Computed values

Formula  Symmetry  System  Functional  Remark  Result  expt.
CrVO4  Cmmm  -3% uniaxial deformation along [001]  PBE  -  net spin moment 0.5 μB per atom  -
HfN  P63/mmc  -  PBEsol  -  cell volume per atom 11 Å³ per atom  HfN (Fm-3m): volume = 11.53 Å³/atom (diffraction)
Cd4Be2S3Se3  P3m1  -  HSE06  -  calculated min. direct gap 2.021 eV  -
GdN  Fm-3m  external pressure of 12 GPa  r2SCAN  -  D(E) averaged from about 0.2 eV below to about 0.2 eV above E_F 0.036 states/eV per atom; spin polarization near the Fermi level 98.54 %; maximum local spin moment 6.790 Bohr magnetons  GdN (Fm-3m): ordered moment = 7 μB (film, 79.4 nm, for Gd, SQUID saturation magnetisation)
TiNbCo4Al2  Pmm2  -  PET-OMat-S (machine-learned potential)  -  modulus of rigidity (Hill average) 66.94 GPa; Hill Young's modulus E_H 176.8 GPa  -
t-HfO2  -  -  GW (G0W0@PBE)  -  calculated electronic band gap 6.3 eV  HfO2 (phase not stated): band gap = 5.68 eV
MnFe3  P4/mmm  -  PBEsol  -  E_f 0.0 eV atom⁻¹  -
rhombohedral BaTiO3  -  -  r²SCAN0  -  calculated electronic band gap 5.1 eV  BaTiO3 (perovskite): band gap = 3.2 eV (approximate, undoped)
GaAl2P3  P3m1  -  r2SCAN  -  cell volume per atom 20 Å³ per atom  -
TiSnO4  P-3m1  external pressure of 2 GPa  PBE  -  cell volume per atom 26 Å³ per atom  -
Mn3Ga  P21/m  -  r2SCAN  doubtful: the run may have ended in a false, metastable or unconverged electronic or spin state  D(E) averaged from about 0.2 eV below to about 0.2 eV above E_F 0.718 states/eV per atom; maximum local spin moment 3.344 Bohr magnetons  Mn3Ga (D0_22, I4/mmm): ordered moment = 3.29 μB (for Mn, 2b site, total magnitude, tilted 21 deg from c-axis, neutron diffraction)
VPtTe4  P2/m  -  PBEsol  -  minimum first-shell distance around Pt 2.665 Å; maximum first-shell bond length around platinum 2.727 Å  -
rutile SnO2  P42/mnm  external pressure of 8 GPa  PBEsol  -  average electron effective mass 0.20 mₑ  SnO2 (P42/mnm) at ambient pressure: electron mass = 0.3 m_e (density-of-states)
B2 RuSi  -  -  PBE  -  bulk modulus K 254 GPa  -
CuAlCr4S8  F-43m  +1% (111) biaxial strain  PBE0  -  calculated electronic band gap 2.2 eV  -
CaMgAsI  Pmm2  +3% biaxial strain in the (001) plane, other dimensions held  AM05  -  calculated min. direct gap 1.318 eV  -
TlBi  R-3m  -  revTPSS  -  cell volume per atom 30 Å³ per atom  -
Pt2Ir2SiGe3  Pm  -  MACE-MPA-0 (machine-learned potential)  -  E_f -0.5 eV atom⁻¹  -
HfSiO4  I41/a  lattice parameters set to HfGeO4 values  PBEsol  -  calculated electronic band gap 4.6 eV  unstrained HfSiO4 (amorphous): band gap = 6.0 eV
B3P2As  I-4m2  -0.5% uniaxial deformation along [100]  GFN1-xTB (tight binding)  without LO-TO splitting  highest-frequency Γ mode without LO–TO splitting 766 cm⁻¹  -
Li2TaNbO6  R3  +1.5% (11-20) biaxial strain  PBEsol  -  average electron effective mass 1.01 mₑ  -
wurtzite CdTe  P63mc  -  PBEsol  -  hole effective mass m_h* harmonically averaged over directions 0.164 mₑ; modulus of rigidity (Hill average) 13.81 GPa; Hill Young's modulus E_H 37.32 GPa; C11 61.06 GPa; C12 35.04 GPa  CdTe (F-43m): hole mass = 0.72 mₑ (of the heavy hole), shear modulus = 14.2 GPa; CdTe (zincblende, F-43m): Young's modulus = 37 GPa
Mg3ZnO4  R-3m  -  PBEsol  -  unit-cell edge length a 2.993 Å; unit-cell parameter c 29.24 Å; mass density 4.442 g cm⁻³; average nearest-neighbour interatomic distance 2.107 Å; minimum first-shell distance around Zn 2.136 Å; maximum first-shell bond length around zinc 2.136 Å  -
MgTi2S2Se2  C2/m  -  SevenNet-0 (machine-learned potential)  -  E_f -1.3 eV atom⁻¹  -
HfTaNbN3  Imm2  -  PET-OMat-S (machine-learned potential)  without LO-TO splitting  highest-frequency Γ mode without LO–TO splitting 594 cm⁻¹  -
CdZnO2  P-4m2  -  PBEsol  -  cell volume per atom 14 Å³ per atom  -
Cd2SeTe  P-4m2  -  r2SCAN  -  relative total energy (R-3m phase taken as zero) -142.4 meV per atom  -
SrGaGeH  P3m1  -  PBE  doubtful  average nearest-neighbour interatomic distance 2.160 Å; minimum first-shell distance around H 1.804 Å; maximum first-shell bond length around hydrogen 1.804 Å  -
Y2CdS4 thiospinel  -  -1.5% (001) biaxial strain  r2SCAN  -  ε(0) 13  -
In2GaAlP4  P-4m2  +0.5% (001) biaxial strain  HSE06@PBE  -  calculated min. direct gap 2.030 eV  -
Al6Se5S  Cm  -  r²SCAN+D4  doubtful  average electron effective mass 0.47 mₑ  -
Bi2Te3  -  ultrathin sheet  revPBE  doubtful  hole effective mass m_h* harmonically averaged over directions 0.538 mₑ  -